Calculated properties

## BaLi2Se2 (space group I4/mmm)
WC results
lowest optical phonon at the zone centre (negative if imaginary): 69.61 cm⁻¹

## orthorhombic Ag₂CdGeS₂Se₂ (space group Fmm2)
r2SCANh results
computed smallest direct gap: 1.130 eV

## cubic Ra₂ZnWO₆ (space group Fm-3m)
revTPSS results
remark: doubtful: it includes the strain energy of another functional's geometry
formation energy: -2.37 eV per atom

## tetragonal Ag₈Al (space group I4/mmm), -3% biaxial strain in the (110) plane
HSE06 hybrid DFT results
remark: doubtful
energy relative to the unstrained cell: 9.726 meV/atom

## tetragonal Pd₂AgSn (space group P4/mmm)
DFT (PBEsol) results
remark: without LO-TO splitting
highest zone-center phonon frequency: 165 cm⁻¹

## tetragonal BaCuZn₃ (space group I4mm)
r2SCAN meta-GGA results
density of states within about 0.2 eV of the Fermi level: 0.570 states/eV per atom
Drude plasma energy (mean over directions): 5.081 eV
Drude plasma energy (in the basal plane): 5.503 eV
Drude plasma energy (along c): 4.109 eV
resistivity times mean free path, ρλ (in the basal plane): 10.83 10⁻¹⁶ Ω m²
resistivity times mean free path, ρλ (along c): 18.73 10⁻¹⁶ Ω m²

## rhombohedral CsOsF₆ (space group R-3), +3% uniaxial strain along [1-100], other dimensions held
DFT (PBEsol) results
lowest optical phonon at the zone centre (negative if imaginary): 17.88 cm⁻¹

## monoclinic TiCr₅ (space group C2/m), on the lattice of TiV5
DFT (PBEsol) results
remark: without LO-TO splitting
highest zone-center phonon frequency: 283 cm⁻¹

## tetragonal Al₃PAs₂ (space group I-4m2), +1% biaxial strain in the (001) plane
r2SCAN meta-GGA results
computed smallest direct gap: 2.166 eV

## ZnZr3N4 (space group I4/mmm)
OFR2 results
computed band gap: 0.00 eV

## FeRhSi2 (space group P4/mmm)
DFT (PBEsol) results
net magnetic moment: 0.18 μB per atom

## cubic MgNi₃S₄ (space group P-43m)
MACE-MPA-0 (machine-learned potential) results
shear modulus (Hill average): 15.08 GPa
Young's modulus (Hill average): 40.22 GPa
elastic constant C11: 75.92 GPa
elastic constant C12: 22.33 GPa
elastic constant C44: 10.06 GPa
Poisson's ratio (Hill average): 0.333

## InGaS2 (space group R3m), -2% biaxial strain in the (0001) plane
DFT-LDA results
volume: 22.1 Å³ per atom

## HfTa3CN3 (space group Amm2)
SevenNet-l3i5 (machine-learned potential) results
lowest optical phonon at the zone centre (negative if imaginary): 86.15 cm⁻¹

## orthorhombic TiSSe (space group Pnma), on the lattice of ZrSSe
evGW@r2SCAN results
computed smallest direct gap: 1.593 eV

## Cs2NaInI4 (space group P2/m)
DFT (PBEsol) results
volume: 45.3 Å³ per atom

## Ta2MoN3 (space group R32), +2% uniaxial strain along [0001], other dimensions held
DFT (PBEsol) results
lowest optical phonon at the zone centre (negative if imaginary): 194.2 cm⁻¹

## cubic Mg₃NF₃ (space group Pm-3m)
DFT (PBEsol) results
volume: 10.7 Å³ per atom
lab value: volume 10.71 Å³/atom (diffraction)

## orthorhombic GaAl₂P₃ (space group Imm2), at 4 GPa
HSE06 hybrid DFT results
computed band gap: 2.21 eV

## rhombohedral TiSn₂S₃Se₃ (space group R3)
MACE-MPA-0+D3(BJ) (machine-learned potential) results
formation energy: -0.69 eV per atom

## trigonal KMgRhCl₆ (space group P312)
DFT-LDA results
remark: doubtful
mean electron effective mass: 4.82 electron masses

## trigonal ZrPd₂P₂ (space group P-3m1)
r2SCAN meta-GGA results
lattice constant a: 3.900 Å
lattice constant c: 6.285 Å
density: 7.342 g/cm³
mean distance to the nearest neighbour: 2.438 Å

## monoclinic Rb₂CaThTe₄ (space group P2/m)
HSE06 hybrid DFT results
computed smallest direct gap: 2.029 eV

## rhombohedral AuCN (space group R3m)
PBEsol+D3(BJ) results
remark: doubtful: it relaxed to a cell whose proportions differ from the given one's by over 8%
volume: 17.0 Å³ per atom